Simulation summary

compound  space group  system  expt.  method  atomic volume [Å^3/atom]
triclinic Ba2P2TeO9  P-1  -  -  DFT (r2SCAN)  15.4
tetragonal Sr3MgSe4  P4/mmm  -  -  r2SCAN+rVV10  28.2
hexagonal TiCrC2  P63/mmc  -  -  DFT-PBEsol  8.9
L12 MnPd3  Pm-3m  -  MnPd3 (I4/mmm): volume 14.83 Å³/atom (diffraction)  DFT (r2SCAN)  14.9
orthorhombic Sr2Pd5As3  Ibam  -  -  DFT (r2SCAN)  20.0
triclinic VSe5  P-1  -  -  r2SCAN+rVV10  24.8
rhombohedral Bi2SeS2  R-3m  -  -  r2SCAN+D4  27.4
tetradymite-type Bi2TeSe2  -  -  volume 29.43 Å³/atom (diffraction)  rev-vdW-DF2  30.9
cubic Sm3Cu3Sb4  I-43d  -  -  hybrid DFT (HSE06)  22.6
Mn2As  P4/nmm  -  volume 14.86 Å³/atom (diffraction)  DFT (r2SCAN)  15.7
Fe2NiPt4Cu  P4mm  -  -  DFT (r2SCAN)  13.6
monoclinic Mn2As3O6Cl  P2/c  -  -  r2SCAN+U+rVV10  15.7
ScHf2Sn  Cmcm  -  -  r2SCAN+rVV10  23.1
MgCdZn2S4  I-42m  -  -  DFT (r2SCAN)  21.7
triclinic Sr5Ti5O13  P-1  -  -  DFT (r2SCAN)  13.1
tetragonal MnTi2O4  I41/a  -  -  r2SCAN+U  11.6
trigonal TiRhZn  P-3m1  -  -  DFT (r2SCAN)  14.2
La3InGe  Fmm2  -  -  DFT (r2SCAN)  31.2
Ta24W7Cu  Fm-3m  -  -  DFT (r2SCAN)  17.3
tetragonal Ba2OTe  P4/nmm  -  volume 31.49 Å³/atom (200 K, diffraction)  hybrid DFT (HSE06)  37.3
monoclinic Zn(N3)2  C2  -  -  DFT (r2SCAN)  14.1
cubic ordered CdTe0.25S0.75  P-43m  -  -  r2SCAN+rVV10  27.2
orthorhombic Sr3PtP4  Immm  -  -  DFT (r2SCAN)  24.4
monoclinic KCuTe3  C2/c  no spin  -  hybrid DFT (HSE06)  34.7